Computed values

Compound; Space group; Case; Method; Remark; Result; experimental value
θ-Al2O3; C2/m; -0.5% uniaxial strain along [010]; r²SCAN+rVV10; -; volume 9 Å³/atom; unstrained Al2O3 (C2/m): volume 9.37 Å³/atom (diffraction)
Br4I2InNaSr2; P1; -; PBEsol; -; "hole mass (harmonic mean over directions) 3.488 m_e; shear modulus (Hill average) 4.74 GPa; Young's modulus (Hill average) 13.03 GPa; highest zone-centre vibration of the computed cell 144.6 cm⁻¹; energy of mixing from NaSr2InBr6 and NaSr2InI6 in the R3 structure 5.861 meV/atom; Poisson's ratio (Hill average) 0.375"; -
BaNi3O4; Cmmm; -; PBEsol; -; magnetic moment 0.2 μB/atom; -
PdTa2; I4/mcm; -; PBEsol; -; "transverse speed of sound in a polycrystal 2.147 km/s; elastic Debye temperature 279.9 K"; -
GeSSeSr; P4/mmm; -; r²SCAN0; -; calculated smallest direct gap 1.854 eV; -
AlAsB3N3; Cm; -; AM05; -; density of states within about 0.2 eV of the Fermi level 0.127 states/eV per atom; -
Li3TaO4; I-42m; -; r²SCAN+D3(BJ); -; calculated smallest direct gap 6.305 eV; Li3TaO4 (alloy, Fm-3m): smallest direct gap 4.95 eV (diffuse reflectance)
InGaAlP3; Cc; -; PBEsol; doubtful; electron effective mass 0.35 m_e; -